Simulation summary

GaAl3O6 [R3]; hybrid DFT (HSE06); calculated bandgap 6.8 eV [expt.: GaAl3O6 (alloy, R-3c): band gap 7.88 eV (film, XPS energy-loss onset)]
cubic Cs$_{4}$AuI$_{3}$ [Im$\bar{3}$m]; r²SCAN+rVV10; average volume per atom 45 Å3/atom
orthorhombic Hg$_{2}$ZnS$_{3}$ [Cmc2$_{1}$]; r²SCAN+rVV10; ΔH$_{f}$ -0.5 eV/atom
tetragonal BeGa$_{2}$SiAs$_{4}$(110) surface [I$\bar{4}$]; DFT (r2SCAN) (remark: may be polar); specific surface energy 0.9 J/m^2